nickel cobalt telluride (NiCo2Te4) (Fd-3m) was studied in HSEsol, where its theoretical Eg equals 0.00 eV.
magnesium copper oxide (MgCuO2) (Pmn21) was studied in PET-OMat-S (machine-learned potential), where its lowest optical-branch frequency at the BZ center (negative for an imaginary mode) equals 87.23 cm^-1.
Within PBE, intermetallic Ru3Co2Al5 (P2/m) (ε_[100] = +1.5%, uniaxial) is found to have a longest Al–neighbour distance in the first coordination sphere of 3.064 angstrom and an average Poisson strain of -0.408 %.
Within r²SCAN, In5Bi3 (I4/mcm) (+1.5% uniaxial strain along [110]) is found to have a volume per atom of 28.9 Å^3/atom.
copper lead oxide (Cu2PbO2) (C2/c) ((010)-plane biaxial strain: -2.25%, cell clamped out of plane) was studied in LDA (remark: doubtful: the gap is so narrow that the bands may be inverted), where its electron effective mass m* equals 0.36 m_e.
A15 Ta3Si was studied in PBEsol, where its volume per atom equals 16.4 Å^3/atom.
bismuth arsenide (BiAs) (R3m) (in the unit cell of SbAs) was studied in PBEsol, where its density of states within about 0.2 eV of the Fermi energy equals 0.073 states/eV per atom.
intermetallic RuRhAl2 (P4/mmm) was studied in PBEsol, where its density of states within about 0.2 eV of the Fermi energy equals 0.405 states/eV per atom, its mean Fermi velocity ⟨vF⟩ equals 5.619 10⁵ m/s, its isotropically averaged Drude plasma energy equals 5.978 eV, its ħω_p,ab equals 6.098 eV, its ħω_p,c equals 5.728 eV and its bulk resistivity × MFP, directional mean equals 10.69 10⁻¹⁶ Ω m².
intermetallic ZrTa (P-3m1) was studied in PBE (remark: without LO-TO splitting), where its highest optical phonon frequency at Γ equals 185 cm^-1.
MgGeN2 (R-3m) (ε_[0001] = +0.8%, uniaxial) was studied in HSEsol, where its theoretical minimum direct band gap equals 3.823 eV. As measured, MgGeN2 (Pna21) has a band gap of 4.28 eV (film, optical transmittance).
Within GFN1-xTB (tight binding), tungsten molybdenum sulfide (WMoS4) (P-6m2) ((0001) plane strained biaxially by +1%) (remark: doubtful: it relaxed to a cell whose proportions differ from the given one's by over 8%) is found to have a volume per atom of 17.6 Å^3/atom.
WSiC2 (P63mc) ((0001) plane strained biaxially by -1.5%) was studied in PET-OMat-S (machine-learned potential), where its lowest optical-branch frequency at the BZ center (negative for an imaginary mode) equals 54.04 cm^-1.
NiCu2 (Immm) was studied in EAM (force field), where its volume per atom equals 11.5 Å^3/atom.
ScAlBN3 (P3m1) was studied in LDA, where its ΔHf equals -1.31 eV atom⁻¹.
lutetium niobium oxide (LuNbO4) (P2/c) ((001) plane strained biaxially by +0.75%) was studied in HSE06@PBE, where its theoretical minimum direct band gap equals 5.691 eV.
Within PBE, ScGe2TaO6 (P4/mmm) is found to have a theoretical minimum direct band gap of 1.520 eV.